Compound	Space group	System	Functional	Volume [Å³/atom]	measured
MgCdS2	P3m1	-	PET-OMAD-S (machine-learned potential)	23.7	-
B2NAs	P-4m2	-	r2SCAN+rVV10	9.5	-
rubidium	Im-3m	-	DFT (PBE)	74.2	volume 88.70 Å³/atom (90 K, diffraction)
rock-salt barium sulfide	Fm-3m	-	revTPSS	33.0	volume 32.58 Å³/atom (diffraction)
MgCdTe2	P3m1	-	DFT (PBEsol)	33.8	-
AlTiC2	R-3m	-	PW91	10.1	-
barium trisulfide	P-421m	(110) in-plane biaxial strain of -1%	DFT (PBEsol)	23.4	unstrained BaS3 (P21212): volume 24.16 Å³/atom (diffraction)
Hf2Ge	I4/mcm	(001) in-plane biaxial strain of -1.2%	DFT (PBEsol)	18.5	-
TiHfCP	P4/mmm	-	DFT (PBE)	14.4	-
hexagonal nickel selenide	P63/mmc	-	DFT-LDA	14.3	volume 15.51 Å³/atom (diffraction)
fluorite-type AuGa2	-	(001) in-plane biaxial strain of -1.5%	vdW-DF-C09	19.4	unstrained AuGa2 (Fm-3m): volume 18.57 Å³/atom (diffraction)
vanadium(II) chloride	Fm-3m	-	DFT (r2SCAN)	20.1	-
wurtzite silicon carbide	-	[0001] axis strained uniaxially by +2.4%	PET-MAD-S 1.6 (machine-learned potential)	10.6	unstrained SiC (P63mc): volume 10.34 Å³/atom (diffraction)
In2AlP3	P-3m1	-	DFT (PBEsol)	18.8	-
HfCd3	I4/mmm	-	RPBE	22.2	-
γ-TiCu	-	-	DFT (PBE)	14.5	volume 14.22 Å³/atom (diffraction)
rock-salt lead telluride	Fm-3m	-	DFT (PBE)	35.7	volume 29.18 Å³/atom (diffraction)
palladium ditelluride	P-3m1	under 2 GPa pressure	DFT (r2SCAN)	24.2	PdTe2 (P-3m1) at ambient pressure: volume 23.90 Å³/atom (113 K, diffraction)
Ti2CS	P63/mmc	under 10 GPa pressure	DFT (r2SCAN)	11.9	Ti2CS (P63/mmc) at ambient pressure: volume 12.49 Å³/atom (diffraction)
rock-salt NaBr	Fm-3m	-	PBEsol+D3	25.4	volume 26.65 Å³/atom (305 K, diffraction)
MgZnSe2	R-3m	(0001) in-plane biaxial strain of +2%	DFT (PBE)	20.7	-
Au2PdSn	P-6m2	-	MACE-MPA-0 (machine-learned potential)	21.8	-
Hf3ZrN4	P4/mmm	-	DFT (PBEsol)	11.5	-
rock-salt hafnium nitride	Fm-3m	(110) in-plane biaxial strain of +2.4%	DFT (r2SCAN)	11.9	unstrained HfN (Fm-3m): volume 11.53 Å³/atom (diffraction)